Calculated properties

formula  symmetry  case  method  average volume per atom [Å³ per atom]  measured
Fe3PtPd4Ni4  Pmm2  -  PBE  13.2  -
Mg₂HfSiO₆  R3  -1.2% strain applied along the [0001] axis  PBE  10.1  -
GaAlNAs  P3m1  (0001) biaxial strain, ε = +1.6%  PBEsol  16.4  -
Ti2TaNbRu4  P4/mmm  -  PBEsol  14.8  -
PdNi  R3̄m  -  PBEsol  12.7  -
Ba₂TiPbO₆  P4/mmm  -  PBE  14.8  -
L12 scandium trialuminide  -  (001) biaxial strain, ε = -0.75%  PET-OMat-S (machine-learned potential)  17.1  -
Ti₈C₅  R3̄m  (0001) biaxial strain, ε = -1.2%  PBE  12.2  -
monoclinic ZrO2  P21/c  -2.25% biaxial strain in the (010) plane  rigid-ion Morse (force field)  11.4  unstrained ZrO2 (P21/c): volume = 11.88 Å³/atom (diffraction)
K₃TaNb₂O₉  P4mm  -  PET-OMat-S (machine-learned potential)  13.5  -
HfTa₂Ge₆  C222  (100) biaxial strain, ε = -3%  r²SCAN  15.7  -
B₂AsSb  P4̄m2  (001) biaxial strain, ε = +1%  MACE-MPA-0+D3(BJ) (machine-learned potential)  15.8  -
MgZn₇O₈  Pm  -  PET-OMat-S (machine-learned potential)  12.4  -
Pt3Zn3As2  Pmm2  -  PET-OMat-S (machine-learned potential)  16.1  -
TiGe2TaO6  Fm-3m  at 16 GPa  PBEsol  11.2  -
MgZnO₂  R3̄m  -  PBE+D4  9.8  -
silicon carbide  P3m1  -  Vashishta (force field)  10.3  SiC (R3m): volume = 10.36 Å³/atom (diffraction)
half-Heusler MgAuSn  F4̄3m  -  PBE+D3  22.7  volume = 21.95 Å³/atom (diffraction)
In₄O₄SSe  Pmmm  -  PBEsol  17.4  -
TiTaNbAl₉  Fmm2  -  RPBE  16.1  -
LaAgZnAs2  P3m1  -  PBEsol  22.0  -
Hf₃S₅Se  P3m1  -  r2SCAN+rVV10  22.7  -
L12 Fe3Pt  Pm-3m  -  PET-OMat-S (machine-learned potential)  13.1  volume = 12.97 Å³/atom (diffraction)
LiTiO₂  R3̄m  -  PBEsol  10.9  -